Pb4 Se2 Sn1 Te3 [R3m, no. 160]
functional: PBEsol
compression modulus: 48 GPa

Fe2 La1 Mn2 P4 Y1 [C222, no. 21]
functional: PBEsol
Debye temperature from elastic constants: 525.2 K

NbRuSb half-Heusler, -2.4% biaxial strain in the (001) plane
functional: HSEsol
calculated minimum vertical band gap: 2.123 eV

TlGaF6 [R-3]
functional: r2SCAN+D3(BJ)-ATM
orientationally averaged electronic relative permittivity ε_r,∞: 2.554
directionally averaged long-wavelength refractive index: 1.598
linear birefringence (e-ray index minus o-ray index): 0.023

F6 Li2 Mo1 Na1 [R-3, no. 148], +1.5% uniaxial strain along [0001]
functional: HSE06
volume: 12.2 Å3/atom

Al1 Mo1 N2 Ta2 [P4/nmm, no. 129]
functional: WC
mean density of states in a window of roughly ±0.4 eV centred on E_F: 0.314 states/eV per atom

N2 Ta1 Ti1 [P-3m1, no. 164], on the lattice of HfTaN2
functional: PBEsol
⟨d_NN⟩: 2.241 angstrom
⟨d_NN⟩ (Ti site, 6-fold coordination): 2.232 angstrom

Cu1 K1 O1 [I4/mmm, no. 139], +3% biaxial strain in the (001) plane
functional: SOGGA
minimum optical phonon frequency ω_min at the Γ point (imaginary modes negative): 66.59 cm-1

K3Co2BiO6 [C2/m]
functional: PBEsol
remark: not the ground state
volume: 13.3 Å3/atom

D03 Fe3Ge
functional: r2SCAN+rVV10
total magnetic moment per atom: 1.78 Bohr magnetons per atom
measured: saturation moment per atom = 1.323 μB (saturation magnetisation)

Cd2 Cl2 F4 In1 Tl1 [I4mm, no. 107]
functional: r2SCAN-L
volume: 21.3 Å3/atom

GeSiC2 [P-6m2], +1% uniaxial strain along [11-20]
functional: GFN1-xTB (tight binding)
strain-induced change in total energy: 1.710 meV/atom
uniaxial stress (+ tensile, − compressive): 3.015 GPa

Cd1 O2 Se2 Zn3 [C2, no. 5]
functional: r2SCAN+D3(BJ)-ATM
electron effective mass m*: 0.11 m_0

MgZnS2 [I-42d]
functional: LDA
calculated minimum vertical band gap: 2.485 eV

Pb3 S2 Se4 Sn3 [P-3m1, no. 164]
functional: SG4
Hill shear modulus: 31.13 GPa
isotropic Young's modulus in the Voigt–Reuss–Hill (VRH) scheme: 79.13 GPa
elastic tensor component C11: 97.54 GPa
elastic tensor component C12: 29.02 GPa
elastic tensor component C13: 46.15 GPa
elastic tensor component C33: 81.06 GPa

Hf1 N3 V1 Zr1 [P-6m2, no. 187]
functional: rev-vdW-DF2
mean density of states in a window of roughly ±0.4 eV centred on E_F: 0.539 states/eV per atom